Computed values

MACE-MPA-0+D3(BJ) (machine-learned potential) run on wurtzite cadmium sulphide finished: average volume per atom = 25.3 Å3/atom [lab value: volume = 25.12 Å³/atom (diffraction)]
DFT-PBE run on Cs2AuInBr6 (Fm-3m), pressure: 1.5 GPa finished: average volume per atom = 33.2 Å3/atom
vdW-DF-cx run on LiSbO2 (P4mm) (remark: doubtful: it relaxed to a cell whose proportions differ from the given one's by over 8%) finished: average volume per atom = 14.1 Å3/atom
PBE+D3(BJ) run on cuprous aluminate (P4/mmm) finished: average volume per atom = 10.5 Å3/atom [lab value: CuAlO2 (R-3m): volume = 10.04 Å³/atom (diffraction)]